{"compound": "Al1 B1 N2", "space_group": "R3m, no. 160", "system": "-2% biaxial strain in the (0001) plane", "method": "PBEsol", "remark": "doubtful", "hole mass (harmonic mean over directions) [m_e]": 0.736}
{"compound": "Mo1 N2 Nb1", "space_group": "P-6m2, no. 187", "system": "+2% biaxial strain in the (0001) plane", "method": "PW91", "volume [Å³/atom]": 10.8}
{"compound": "Ba1 Hf2 O6 Pb1", "space_group": "I-42m, no. 121", "method": "PBE", "volume [Å³/atom]": 14.5}
{"compound": "Ca2HfSnO6", "space_group": "Pmm2", "method": "RPBE", "remark": "doubtful: it includes the strain energy of another functional's geometry", "formation energy [eV/atom]": -2.53}
{"compound": "calcite-type ScBO3", "space_group": "R-3c", "system": "at 6 GPa", "method": "PBE", "static dielectric constant": 13.9}
{"compound": "S1 Se1 Zr1", "system": "sheet, on the lattice of TiSSe", "method": "optB88-vdW", "remark": "doubtful", "work function [eV]": 5.64}
{"compound": "NaH2AlCO5", "space_group": "Imma, no. 74", "method": "PBEsol", "remark": "doubtful", "mean electron effective mass [m_e]": 1.60}
{"compound": "M-type LuTaO4", "space_group": "C2/c", "method": "PBE", "formation energy [eV/atom]": -3.29}
{"compound": "C1 Cd1 Se1 Zr1", "space_group": "P3m1, no. 156", "method": "PET-OMAD-S+D3(BJ) (machine-learned potential)", "shear modulus (Hill average) [GPa]": 15.61, "Young's modulus (Hill average) [GPa]": 42.74, "elastic constant C11 [GPa]": 75.71, "elastic constant C12 [GPa]": 42.31, "elastic constant C13 [GPa]": 41.01, "elastic constant C33 [GPa]": 90.16}
{"compound": "BaTiO3", "space_group": "Amm2", "system": "-1.6% biaxial strain in the (001) plane", "method": "PBEsol", "lattice constant a [Å]": 3.891, "lattice constant b [Å]": 5.564, "lattice constant c [Å]": 5.723, "density [g/cm³]": 6.250, "mean distance to the nearest neighbour [Å]": 2.066, "shortest distance from Ba to its first shell of neighbours [Å]": 2.752, "experimental value": "BaTiO3 (Amm2): a = 3.99, b = 5.669, c = 5.682 Å (diffraction, on the paper's own axes); unstrained BaTiO3 (tetragonal, P4mm): density = 6.08 g/cm³ (293 K)"}
{"compound": "C1 Si1 Sn1 Ta1", "space_group": "Pmm2, no. 25", "method": "PBE", "density of states within about 0.2 eV of the Fermi level [states/eV per atom]": 0.579, "mean Fermi velocity [10⁵ m/s]": 3.533}
{"compound": "CuAu-ordered copper indium diselenide", "system": "at 2 GPa", "method": "PBEsol", "remark": "doubtful: the k-mesh, or the interpolation on it, may be too coarse", "shear modulus (Hill average) [GPa]": 20.11, "Young's modulus (Hill average) [GPa]": 55.25, "elastic constant C11 [GPa]": 108.2, "elastic constant C12 [GPa]": 47.33, "elastic constant C13 [GPa]": 64.47, "elastic constant C33 [GPa]": 88.17, "experimental value": "CuInSe2 (I-42d) at ambient pressure: shear modulus = 21.81 GPa (polycrystal, 295 K, from pulse-echo speeds of sound); CuInSe2 (chalcopyrite, I-42d) at ambient pressure: Young's modulus = 68.8 GPa (ultrasound)"}
{"compound": "Al1 C2 Nb1 Ti2", "space_group": "P3m1, no. 156", "method": "SevenNet-0 (machine-learned potential)", "lowest optical phonon at the zone centre (negative if imaginary) [cm⁻¹]": 47.92}
{"compound": "cubic perovskite PTO", "system": "at 10 GPa", "method": "HSE06", "calculated smallest direct gap [eV]": 2.617}
{"compound": "Ta7Fe6", "space_group": "R-3m", "system": "no spin", "method": "PBE", "density of states within about 0.4 eV of the Fermi level [states/eV per atom]": 1.406, "energy relative to the ferromagnetic start [meV per Fe atom]": 78.45}
{"compound": "ZrSi3C2Ge2", "space_group": "P3m1", "method": "SevenNet-0 (machine-learned potential)", "remark": "doubtful: it includes the strain energy of another functional's geometry", "formation energy [eV/atom]": 0.08}
{"compound": "Pt1 Se4 Ta1", "space_group": "P2/m, no. 10", "method": "r2SCAN+rVV10", "formation energy [eV/atom]": -0.56}
{"compound": "Co2 Li9 Sr1", "space_group": "P6/mmm, no. 191", "method": "PBEsol", "volume [Å³/atom]": 18.1}
{"compound": "Mo3 Re1 S8", "space_group": "P-6m2, no. 187", "system": "+1.5% biaxial strain in the (0001) plane", "method": "PBE+D3(BJ)", "net magnetic moment [μB/atom]": 0.04}
{"compound": "C5 Ge5 Si1 Sn1", "space_group": "Pm, no. 6", "system": "-0.5% uniaxial strain along [010]", "method": "PBEsol", "longest distance from C to its first shell of neighbours [Å]": 2.097, "mean transverse strain [%]": 0.071}
{"compound": "Ag2 In2 Si1", "space_group": "Cm, no. 8", "system": "at 8 GPa", "method": "PBEsol", "density of states within about 0.2 eV of the Fermi level [states/eV per atom]": 0.343}
{"compound": "Cr3 O8 Sn1", "space_group": "Pmmm, no. 47", "method": "MS2", "density of states within about 0.4 eV of the Fermi level [states/eV per atom]": 0.257, "spin polarisation near the Fermi level [%]": 99.96, "largest spin moment on one atom [μB]": 2.271}
{"compound": "Ga4 P3 Sb1", "space_group": "Amm2, no. 38", "system": "+0.5% uniaxial strain along [100]", "method": "PBEsol", "volume [Å³/atom]": 22.5}
{"compound": "antiperovskite ZnCo3C", "method": "PBE", "volume [Å³/atom]": 10.3}
{"compound": "Nb1 Si4 Ti1", "space_group": "F222, no. 22", "method": "PBEsol", "longest distance from Nb to its first shell of neighbours [Å]": 2.791}
{"compound": "GaAl2As3", "space_group": "I-4m2", "method": "PBE", "remark": "doubtful", "static dielectric constant": 13.2}
{"compound": "Bi1 Ge1 In1 Te4", "system": "sheet, +2.4% uniaxial strain along a shortest lattice vector, other dimensions held", "method": "PBEsol", "remark": "doubtful", "work function [eV]": 5.27}
{"compound": "MgCdSn2O4", "space_group": "P3m1", "system": "on the lattice of MgCdZn2O4", "method": "PBE", "mean distance to the nearest neighbour [Å]": 2.047, "mean distance from the Sn site to its 4 nearest neighbours [Å]": 2.221}
{"compound": "Al4 Co1 Rh1", "space_group": "R-3m, no. 166", "method": "PET-OMat-S (machine-learned potential)", "bulk modulus [GPa]": 117}
{"compound": "Cl1 I1 Ni1 O8", "space_group": "R3, no. 146", "method": "rVV10", "shear modulus (Hill average) [GPa]": 17.47, "Young's modulus (Hill average) [GPa]": 42.47, "elastic constant C11 [GPa]": 57.26, "elastic constant C12 [GPa]": 18.90, "elastic constant C13 [GPa]": 12.32, "elastic constant C33 [GPa]": 32.72}
{"compound": "Ca1 Ga1 O6 Sr1 Ta1", "space_group": "I-4, no. 82", "system": "+2.4% biaxial strain in the (001) plane", "method": "PBEsol", "energy relative to the unstrained cell [meV/atom]": 10.24, "mean in-plane stress, positive in tension [GPa]": 5.795}
{"compound": "Co1 Ni1 Pt2 Si4", "space_group": "Pm, no. 6", "system": "at 1.5 GPa", "method": "MS2", "density of states within about 0.2 eV of the Fermi level [states/eV per atom]": 0.285}